M06-2X gives Ga2Al4P3As3 (P-4m2) a calculated minimum direct band gap of 4.189 eV.

DD-RSH-CAM gives ordered Hg0.25Zn0.75S0.75Se0.25 (R3m) a calculated minimum direct band gap of 2.494 eV.

vdW-DF3-opt1 gives YScO3 (Imma) (under 5 GPa pressure) a calculated minimum direct band gap of 3.727 eV.

r2SCAN predicts that ZrRuFeSn (F-43m) (ε_[110] = +0.8%, uniaxial) has a calculated minimum direct band gap of 0.261 eV.

HSE06 gives BaMgOPo (P63mc) (+1% biaxial strain parallel to (0001)) a calculated minimum direct band gap of 2.574 eV, a strain energy per atom of 1.461 meV/atom and an average in-plane normal stress (+ tensile, − compressive) of 0.822 GPa.

HSE12s gives ordered PbSe0.2Te0.8 (R-3m) a calculated minimum direct band gap of 1.029 eV.

HSE06 gives InGa2AlP4 (P-42m) a calculated minimum direct band gap of 2.223 eV.

Experiment gives unstrained LiZnAs (F-43m) a band gap of 1.51 eV (300 K, optical absorption edge). M11 predicts that half-Heusler LiZnAs (F-43m) (+1% uniaxial strain along [110]) has a calculated minimum direct band gap of 5.790 eV.